Q: What does GGA-PBE give for AgAsO3 in #15?
A: The density is 4.834 g cm⁻³, the avg. NN distance rNN is 1.809 Å, the lattice parameter a is 11.46 Å, the unit-cell edge length b is 11.08 Å, the c-axis lattice parameter is 5.203 Å and the β angle of the conventional unit cell is 106.4 °.

Q: What does GGA-PBE give for ordered MnP0.5As0.5 in #26 (-0.75% biaxial strain in the (001) plane)?
A: The longest As bond length in the first coordination shell is 2.436 Å and the strain perpendicular to the (001) plane is 0.508 %.

Task: estimate the GGA-PBEsol result for beta-Co (spins alternating (001) planes).
Answer: volume per atom 10 A^3/atom
When Co (Fm-3m) is measured, the volume is 11.17 Å³/atom (diffraction).

Q: What does PET-OMat-S (machine-learned potential) give for Co4FePt3 in I4/mmm (+3% biaxial strain in the (001) plane)?
A: The energy difference ΔE with respect to the unstrained lattice is 17.47 meV atom⁻¹ and the mean in-plane stress σ∥ (positive = tensile) is 6.610 GPa.

Q: What does MS2 give for SiSe2 in P3121 (+1% biaxial strain in the (0001) plane)?
A: The calculated Eg is 2.0 eV.
In the lab, unstrained SiSe2 (phase not stated) shows a band gap of 2.4 eV.

Q: What does GGA-PBEsol give for ordered Hf0.5Ti0.5TaNbC3 in #156 (+2.4% uniaxial strain along [0001])?
A: The volume per atom is 11 A^3/atom.

Q: What does GGA-PBE give for ordered CdHf0.5Zr0.5O3 in #123 (on the lattice of Pb2HfZrO6)?
A: The calculated Eg is 0.0 eV.

Task: estimate the GGA-PBE result for wurtzite CdS in #186 (+6.75% shear strain between [11-20] and [0001]).
Answer: calculated Eg 1.0 eV
Experimentally, unstrained CdS (hexagonal, P63mc) has a band gap of 2.42 eV.

Task: estimate the PBE+D3 result for CdI2 in #166.
Answer: volume per atom 37 A^3/atom
Experimentally, CdI2 (P3m1) has a volume of 35.45 Å³/atom (diffraction).

Q: What does MACE-MPA-0 (machine-learned potential) give for FeIr6Pd in P4/mmm?
A: The volume per atom is 14 A^3/atom.

Task: estimate the GGA-PBEsol result for ordered Mg0.375Cd0.125Zn0.5O in #6 (+1.5% shear strain between [001] and [010]).
Answer: calculated lowest direct bandgap 1.219 eV

Q: What does GGA-PBEsol give for ordered IrNiSi0.5Ge1.5 in #6 (remark: doubtful: the k-mesh, or the interpolation on it, may be too coarse)?
A: The near-Fermi-level density of states (DOS, window half-width ≈ 0.2 eV) is 0.318 states/eV per atom.

Q: What does r²SCAN+D3(BJ)-ATM give for NbMoS4 in P-6m2 (+3% biaxial strain in the (0001) plane)?
A: The volume per atom is 20 A^3/atom.

Q: What does PET-MAD-S 1.6 (machine-learned potential) give for SrAl2PbO6 in P4/mmm (at 2 GPa)?
A: The volume per atom is 10 A^3/atom.

Task: estimate the WC result for HfNb2N3 in I4/mmm.
Answer: near-Fermi-level density of states (DOS, window half-width ≈ 0.2 eV) 0.366 states/eV per atom

Task: estimate the vdW-DF-cx result for SnPtSe4 in P-3m1 (+1.5% biaxial strain in the (0001) plane).
Answer: near-Fermi-level density of states (DOS, window half-width ≈ 0.2 eV) 0.173 states/eV per atom, energy difference ΔE with respect to the unstrained lattice 4.159 meV atom⁻¹ and mean in-plane stress σ∥ (positive = tensile) 1.706 GPa